Computed values

* gamma-Si$_3$N$_4$ (Fd-3m, #227), under biaxial strain of -1.2% in the (001) plane: GGA-PBEsol V/N 8.2 Å³ per atom [measured: unstrained Si3N4 (P63/m): volume = 10.39 Å³/atom (200 K, diffraction)]
* Al3 As8 B5 (Pm, #6), under 6 GPa: r2SCAN+rVV10 V/N 15.5 Å³ per atom
* Ge1 Hf2 O6 (C222, #21), under 0.5 GPa: GGA-PBE (remark: doubtful) m$_h$* (harmonic average over directions) 2.810 m_0
* TaSiC2 (P3m1): GGA-PBEsol density of electronic states g(E) within roughly 0.4 eV on either side of the Fermi level 0.358 states/eV per atom
* Ga1 In1 Se2 (R3m, #160), under biaxial strain of +1% in the (0001) plane: PET-OMat-S+D3(BJ) (machine-learned potential) strain-induced change in total energy 1.485 meV/atom, average in-plane normal stress (+ tensile, − compressive) 0.869 GPa
* As4 La1 Mg4 Rb1 (P2/m, #10): LAK electron band mass 0.48 m_0
* Mg5 O6 Zn1 (C2/m, #12), under biaxial strain of -1.2% in the (001) plane: GGA-PBEsol V/N 9.3 Å³ per atom
* C1 N1 Ru1 Ti1 (R3m, #160): revTPSS formation enthalpy -0.44 eV/atom